1. MgBeF₄ (I4̄): DFT (r2SCAN) mean atomic volume 19.3 Å3/atom
2. K4B10O15(OH)4 (C2/c): DFT (r2SCAN) mean atomic volume 11.0 Å3/atom; vs expt.: volume = 11.06 Å³/atom (293 K, diffraction)